With HSE06@PBE, we obtain for Al2SeS in P-6m2 a calculated E$_{g}$ of 1.99 eV. With MACE-MPA-0 (machine-learned potential), we obtain for TiNbVN$_{3}$ in No. 44 ((100) biaxial strain, ε = +4.5%) an average volume per atom of 10.2 Å³/atom. With PBEsol, we obtain for a nanosheet of GeBi$_{2}$Te$_{4}$ (under an in-plane biaxial strain of +1.6%) a calculated E$_{g}$ of 0.23 eV. Calculations on anti-Ruddlesden-Popper Ca$_{4}$P$_{2}$O ((110) biaxial strain, ε = +1.5%) with LDA yield a lattice strain Δd/d$_{0}$ of the (110) planes of -0.901 %. With PBEsol, we obtain for Ga$_{3}$AlO$_{6}$ in No. 8 ((010) biaxial strain, ε = -1.5%) (remark: doubtful) a harmonic average of the effective mass of holes over crystal directions of 0.865 mₑ. Calculations on CoAl$_{7}$ in No. 47 ((001) biaxial strain, ε = +0.5%) with LDA yield an average volume per atom of 14.3 Å³/atom. Calculations on Al$_{2}$PAs in No. 6 with PBE yield a v$_{L}$ (polycrystal) of 6.648 km/s, a polycrystalline transverse sound velocity of 3.802 km/s and a Θ$_{D}$ (elastic) of 447.8 K. Calculations on rock-salt TiC with PBE (remark: without LO-TO splitting) yield a top zone-centre optical mode of 511 cm^-1. With PBE, we obtain for HfTiS4 in P-3m1 (-1% biaxial strain in the (0001) plane) (remark: doubtful: the gap is so narrow that the bands may be crossed or inverted) a calculated smallest direct gap of 0.401 eV. When MnTiO3 (R3c) is measured, the ordered moment is 3.9 μB (for Mn, at 2 K, by neutron diffraction). Calculations on MnTiO$_{3}$ in No. 161 with WC yield a largest local spin magnetic moment μ$_{spin}$ of 4.052 μB. Calculations on Cd2ZnTe3 in Imm2 (-3% biaxial strain in the (010) plane) with PBEsol yield a CBM effective mass of 0.07 mₑ. Measurements on unstrained AlN (wurtzite, P63mc) find a band gap of 5.9 eV (300 K). With HSE06@PBE, we obtain for AlN (+1.2% [11-20] uniaxial strain) a calculated smallest direct gap of 5.294 eV. Calculations on SrMgF$_{4}$ in No. 123 with PBEsol yield a calculated E$_{g}$ of 5.71 eV. Calculations on TiGeO$_{4}$ in No. 47 (-1% [100] uniaxial strain) with PET-MAD-S 1.6 (machine-learned potential) yield an E$_{strained}$ − E$_{unstrained}$ of 1.300 meV per atom and a longitudinal stress in uniaxial tension (+) or compression (−) of -4.240 GPa. Calculations on TiTaMo6 in P4/mmm (+3% uniaxial strain along [100], other dimensions held) with SCAN yield a D(E) averaged from about 0.2 eV below to about 0.2 eV above E$_{F}$ of 0.564 states/eV per atom. Calculations on a nanosheet of Bi$_{2}$Ga$_{2}$As$_{3}$Br$_{3}$ with LDA (remark: doubtful) yield an ionization energy of 5.73 eV. As measured, WS2 (single layer, P63/mmc) has a hole mass of 0.4 m_e (monolayer, film, 110 K, ARPES). With rVV10, we obtain for tungstenite (WS$_{2}$) in No. 194 (-2.25% [11-20] uniaxial strain) a harmonic average of the effective mass of holes over crystal directions of 0.712 mₑ, an E$_{strained}$ − E$_{unstrained}$ of 6.746 meV per atom and a longitudinal stress in uniaxial tension (+) or compression (−) of -5.231 GPa. When AuGa2 (Fm-3m) is measured, the volume is 18.57 Å³/atom (diffraction). Calculations on fluorite-type AuGa$_{2}$ with PBEsol yield an average volume per atom of 18.8 Å³/atom. Experiment gives unstrained Ga2PAs (alloy, F-43m) a band gap of 2.0 eV (300 K). With rSCAN, we obtain for Ga$_{2}$PAs in No. 8 (+3% uniaxial deformation along [100], cell otherwise fixed) a calculated E$_{g}$ of 1.25 eV. With r2SCAN, we obtain for NbWO$_{4}$ in No. 65 (remark: doubtful: it includes the strain energy of another functional's geometry) a ΔH$_{f}$ of -2.30 eV per atom. With LDA, we obtain for SnSb$_{2}$O$_{6}$ in No. 146 a CBM effective mass of 1.32 mₑ. With WC, we obtain for NbW2C2N in P3m1 (+3% biaxial strain in the (0001) plane, other dimensions held) a D(E) averaged from about 0.2 eV below to about 0.2 eV above E$_{F}$ of 0.243 states/eV per atom. Experiment gives NaCl (NaCl type, Fm-3m) at ambient pressure a band gap of 8.5 eV. With GW (G0W0@PBE), we obtain for rock-salt NaCl in Fm-3m (at 3 GPa) a calculated E$_{g}$ of 8.48 eV. With WC, we obtain for Ba$_{2}$FeNbO$_{6}$ in No. 139 a net magnetization of 0.49 μB per atom. With PBEsol, we obtain for Ni$_{2}$GeSi in No. 4 ((001) biaxial strain, ε = -1%) an average volume per atom of 11.9 Å³/atom. Experimentally, CsPbCl3 (Pm-3m) has a volume of 35.22 Å³/atom (diffraction). Calculations on α-CsPbCl$_{3}$ with PBE yield an average volume per atom of 37.6 Å³/atom. With r2SCAN, we obtain for RbKGeF6 in P3m1 a calculated smallest direct gap of 6.669 eV. Calculations on PbHgTe$_{2}$ in No. 166 with PBEsol yield an average volume per atom of 30.1 Å³/atom. With PBE+U, we obtain for Gd$_{2}$Cu$_{4}$Ge$_{3}$Si in No. 99 a largest local spin magnetic moment μ$_{spin}$ of 6.910 μB. Calculations on a nanosheet of GeCrTe$_{3}$ (under an in-plane biaxial strain of +0.8%) with PBEsol yield an average nearest-neighbour interatomic distance of 2.590 Å, a distance between the outermost atomic planes of 3.370 Å, a shortest Cr–neighbor distance in the first coordination shell of 2.735 Å and a maximum first-shell bond length around chromium of 2.735 Å. Calculations on Sn$_{5}$Si$_{11}$ in No. 6 with PET-MAD-S 1.6 (machine-learned potential) yield a ΔH$_{f}$ of 0.18 eV per atom. Calculations on a nanosheet of Al$_{2}$PBr with PBEsol yield a harmonic average of the effective mass of holes over crystal directions of 0.345 mₑ.